compound; space group; experiment; method; volume [Å³ per atom]
KCd2AlO4 (potassium cadmium aluminum oxide); I-42m, tetragonal; -; r2SCAN meta-GGA; 14
orthorhombic cadmium titanate; Pnma, orthorhombic; CdTiO3 (Pna21): volume = 11.03 Å³/atom (diffraction); r2SCAN meta-GGA; 11